DFT results

formula	symmetry	case	experiment	method	remark	theoretical E_gap [eV]
TiMo7	P4/mmm, #123	(001) biaxial strain, ε = -3%	-	HSE06	-	0.00
rutile TiO2	-	-	band gap = 3.0 eV (rutile)	HISS	-	4.20
β-Li3Sb	-	(001) biaxial strain, ε = +2%	unstrained Li3Sb (β, Fm-3m): band gap = 1.25 eV	GW (G0W0 from PBE)	-	1.25
Pb2TeSe6	C2/m, #12	-	-	EV93	-	0.00
TiHfSSe3	P3m1, #156	at 1.5 GPa	-	HSE12	doubtful	0.59
CsMgAgS2	Cmme, #67	ε_biax = +3% in the (010) plane, all other strains zero	-	HISS+SOC	-	3.80
Sc3CoAl3Sn2	P-62m, #189	at the lattice parameters of Sc3CoAl3Ge2	-	r²SCAN+rVV10	-	0.00
InGa2P2As	I-4m2	+3.6% biaxial strain in the (001) plane, other dimensions held	-	SCAN	-	0.60
Ba2Cu3AgO4	C2/m, #12	[010] axis strained by +2%, remaining dimensions unchanged	-	AM05	-	1.49
Ta3MoZn2C2	P3m1, #156	-	-	HSE06	-	0.00
Ga2AlB3N2P4	Cm, #8	-	-	ωB97X	-	5.92
ZnAlSbTe	R3m, #160	uniaxially strained by +2% along [1-100]	-	WC	-	0.92
Nb2Ni	Fmmm	-	-	LDA	-	0.00
rock salt HfC	-	-	-	HISS+SOC	-	0.00
KRbTl2O2	Cm, #8	(010) biaxial strain, ε = -1.6%	-	TPSSh	-	1.85
ScCd3AlO6	R3m, #160	at 8 GPa	-	GW (G0W0 from PBEsol)	-	1.87
KCa2InI6	R3, #146	-	-	HSE06	-	3.95
W4Mo2C3Si3	P3m1, #156	-	-	r²SCAN	-	0.00
hexagonal Y2O2S	P-3m1, #164	-	band gap = 4.7 eV	HSE06	-	4.17
wolframite-type ScTaO4	-	-	-	PBEsol	-	4.14
LaZn2	P6/mmm, #191	-	-	HSE06	-	0.00
rock-salt NaBr	Fm-3m	+2% uniaxial strain along [110]	unstrained NaBr (Fm-3m): band gap = 7.1 eV	PBEsol	-	3.99
B3P2Sb	P3m1, #156	(0001) biaxial strain, ε = +0.5%	-	PBEsol	-	0.22
CdMgAsO4F	C2/c, #15	-	-	r²SCAN+D3(BJ)-ATM	-	3.32
TiCuRhGa	I-4m2, #119	at the lattice parameters of TiIrRhGa	-	HSE06	-	0.00
Ti3CoRh2	P4/mmm, #123	-	-	rev-vdW-DF2+SOC	-	0.00
YNbO4	P2/c	+1.2% uniaxial strain along [100]	unstrained YNbO4 (C2/c): band gap = 4.1 eV (powder, absorption edge and luminescence excitation)	HISS	-	5.88
Cd4SnS5	Imm2, #44	-	-	r²SCAN+D3(BJ)	-	1.58
Pb3Ge2Se2Te3	R3m, #160	-	-	HSE06	-	1.10
BaGeAs2O8	C2/m	-	-	HSE12s	-	5.54
rhombohedral graphite (C)	R-3m, #166	uniaxially strained by -1% along [11-20]	unstrained C (diamond, Fd-3m): band gap = 5.33 eV (298 K)	SCAN+rVV10	-	0.00
Fe2CoIr6	P-31m	-	-	HSE06	-	0.00